Computed values

Crystal  Symmetry  Theory  Remark  Volume [Å³/atom]  observed
monoclinic Mg4In3Ga2  C2/m  PBEsol  -  21.2  -
Pb4Cd2Se5Te  P-3m1  HSE06  -  28.0  -
tetragonal Ti3Co5Al2  P4/mmm  PET-OMat-S (machine-learned potential)  -  12.6  -
orthorhombic Ta4Mo2ZnGa3  Amm2  PBEsol  -  15.8  -
cubic La3SmN4  Pm-3m  HSE06  doubtful: the run may have ended in a false, metastable or unconverged electronic or spin state  17.9  -
monoclinic ZrTiTe3  P2_1/m  PET-MAD-S 1.6 (machine-learned potential)  -  27.2  -
monoclinic Zr3W3N4  C2  PBEsol  -  12.5  -
orthorhombic ordered Sn0.5Ge0.5Te  Fdd2  MACE-MPA-0 (machine-learned potential)  -  31.0  -
Mg2ZrO4  C2/m  MACE-MPA-0 (machine-learned potential)  -  13.5  -
hexagonal Ti4CrAlC2  P-6m2  PBEsol  -  13.1  -
rhombohedral Al3Ga3PAs5  R3  GFN1-xTB (tight binding)  -  22.6  -
triclinic CdHg2SeO6  P-1  PBEsol  -  15.4  volume = 15.30 Å³/atom (diffraction)
orthorhombic Rb3NbSe3Te  Cmc2_1  PBEsol  -  36.5  -
triclinic Lu3CuO6  P-1  HSE06  -  12.4  -
monoclinic Y5CS5  C2/m  PBEsol  -  21.3  -
V6Pd3NiAg2  C2/m  optPBE-vdW  -  14.4  -